revPBE predicts that rock salt PbSe in Fm$\bar{3}$m, #225 has a B$_{0}$ of 43 GPa. Measurements on PbSe (Fm-3m) find a bulk modulus of 48.5 GPa. BEEF-vdW predicts that defect chalcopyrite HgGa2S4 in I-4 has an E$_{form}$ of -0.52 eV atom⁻¹. DFT (PBE) predicts that C15 GdFe$_{2}$ has a net magnetic moment μ of 1.20 μB/atom. In experiments on it, the saturation moment per atom is 1.12 μB (C15). revTPSS predicts that chalcopyrite AgAlTe$_{2}$ has a cell parameter a of 6.353 Å and a c-axis lattice parameter of 12.071 Å. Experiment gives it a = 6.3 Å (chalcopyrite, 300 K). DFT-LDA gives spinel-type K$_{2}$Hg(CN)$_{4}$ an E$_{form}$ of 0.06 eV atom⁻¹. Experimentally, it has a formation enthalpy of -32.2 kJ/mol, or -0.0303 eV/atom. B3LYP predicts that CsSCN in Pnma, #62 (remark: it relaxed far from the starting structure) has a cell parameter a of 8.441 Å, a length of lattice vector b of 7.331 Å and a c-axis lattice parameter of 8.798 Å. Measurements on CsSCN (Pnma) find a = 7.978, b = 6.332, c = 8.332 Å (diffraction, on the paper's own axes). PBE+D3 predicts that tetragonal TiBe$_{12}$ has a c$_{33}$ of 329 GPa, a c$_{44}$ of 144 GPa and a c$_{66}$ of 131 GPa. r²SCAN+rVV10 gives CsLaP$_{4}$O$_{12}$ in P2$_{1}$, #4 a cohesive energy E$_{coh}$ of 5.66 eV atom⁻¹. G0W0 from PBE gives orthorhombic ZnGeN$_{2}$ (at the r2SCAN geometry) a calculated lowest direct bandgap of 3.25 eV. In the lab, it shows a band gap of 3.4 eV (photoluminescence). r²SCANh predicts that K3B6O10Br in R3m (on the r2SCAN structure) has a calculated band gap of 6.63 eV. revPBE+D3 predicts that VOCl in Pmmn (remark: in its own antiferromagnetic order) has a net magnetic moment μ of 0.00 μB/atom. LAK gives monoclinic WO$_{3}$ in P2$_{1}$/c, #14 a cell parameter a of 7.330 Å, a length of lattice vector b of 7.564 Å, a c-axis lattice parameter of 10.612 Å and a lattice parameter β of 132.71 degrees. In the lab, WO3 (P21/c) shows a = 7.297, b = 7.528, c = 7.68 Å (monoclinic, powder, P21/n setting, XRD Rietveld refinement, on the paper's own axes). r²SCAN+D4 gives LaVO4 in P21/c a cell parameter a of 6.710 Å, a length of lattice vector b of 7.267 Å, a c-axis lattice parameter of 8.376 Å and a lattice parameter β of 125.80 degrees. Experiment gives it b = 7.276, c = 6.717 Å (monoclinic monazite, 300 K, P21/n setting, powder XRD, on the paper's own axes). LC-ωPBE gives LiEuPSe$_{4}$ in Ama2, #40 (r2SCAN+rVV10 optimized structure) a calculated lowest direct bandgap of 6.33 eV. When it is measured, the optical gap is 2.0 eV (at an unstated temperature). r²SCAN+D4 gives tetragonal Heusler Rh$_{2}$FeSn a V/N of 14.8 Å^3/atom. PBE0 predicts that hcp Cd has a cell parameter a of 3.017 Å and a c-axis lattice parameter of 5.571 Å. Measurements on it find a = 2.98, c = 5.62 Å (hexagonal). HSEsol gives ferroelectric NaNO$_{2}$ (remark: the highest polar mode's) a transverse optical phonon frequency at the Γ point of 1445 cm⁻¹. revPBE+D3 predicts that BiMn2O5 in Pbam (remark: D3 may have made this false; in its own antiferromagnetic order) has a net magnetic moment μ of 0.00 μB/atom. r²SCAN+D3 gives ZnWO$_{4}$ in P2/c, #13 an optical permittivity ε$_{opt}$ of 4.93. SCAN predicts that NaBO$_{2}$ in R$\bar{3}$c, #167 has a calculated band gap of 4.91 eV. MS2 predicts that ScAu$_{2}$ in I4/mmm, #139 has an E$_{form}$ of -0.84 eV atom⁻¹. In the lab, it shows a formation enthalpy of -250.2 kJ/mol (high-temperature direct synthesis calorimetry). SCAN predicts that tetragonal WSi$_{2}$ in I4/mmm, #139 has a c$_{33}$ of 578 GPa, a c$_{44}$ of 204 GPa and a c$_{66}$ of 202 GPa. Experimentally, WSi2 (I4/mmm) has a C33 of 552.3 GPa, a C44 of 211.6 GPa and a C66 of 217.5 GPa. revTPSS predicts that Re$_{4}$Si$_{7}$ in Cm, #8 has an E$_{form}$ of -0.52 eV atom⁻¹. AM05 predicts that Ba3Ho2P4S16 in Pbcn (remark: 4f levels left out) has a calculated lowest direct bandgap of 2.38 eV.